compound, symmetry, theory, remark, calculated band gap [eV], expt.
Cu16In8Al7SbS32, P-4, r2SCANh, -, 1.57, -
Bi17GdTe17Se18S, "P1, no. 1", HSE06, -, 0.35, -
Mg4Al6O13, I-43m, HSE06, -, 5.60, -
Co3NbTa2Si3, "Amm2, no. 38", r2SCAN, -, 0.00, -
MoWCu2O8, "P1, no. 1", HSE06, -, 3.45, -
GaCa2SbO6, "R3, no. 146", HSE06, -, 5.23, -
Sn5O8, "Pca21, no. 29", HSE06, -, 0.71, -
Ti2YCeBa2N6, "P21, no. 4", HSE06, -, 1.86, -
Zn14Ni2Si17P31, "P2, no. 3", HSE06, -, 0.50, -
Rb3Nd3SeS5, P63, r2SCAN, 4f levels left out, 2.66, -
Na3AgO2, Ibam, HSE06, -, 2.27, -
Cr16AuBi3Ag3NaO56, "I4, no. 79", HSE06, -, 1.96, -
Nb2Sn2O7, "I-42d, no. 122", r2SCAN, -, 0.71, "Nb2Sn2O7 (pyrochlore, cubic, Fd-3m): band gap 2.22 eV (powder, UV-vis diffuse reflectance)"
InAg3F6, "P21/c, no. 14", HSE06, -, 2.74, -
Sn2Li2Te3, "R-3m, no. 166", G0W0 with spin-orbit coupling, -, 0.99, -
AlMg2AgTe4, "I-42m, no. 121", r2SCAN+rVV10, -, 2.31, -
Mg7Br12, "R-3, no. 148", HSE06, -, 2.72, -
Ga4Zn2Ir2Co3, "P-3m1, no. 164", PBEsol, -, 0.00, -
3R-copper(I) thiocyanate, -, HSE06, -, 3.53, "optical gap 3.6 eV (β, p-type, absorption edge at 345 nm, diffuse reflectance)"
Al5Ga2RbO2N6, "Cmc21, no. 36", r2SCAN+rVV10, -, 3.54, -
Hg3AsSCl, "P3m1, no. 156", G0W0 with spin-orbit coupling, -, 3.03, -
KNaTiGeO5, P4/nmm, HSE06, -, 5.20, -
SrCaO4, "C2, no. 5", HSE06, -, 5.24, -
InSbO3, "R-3, no. 148", HSE06, -, 4.08, -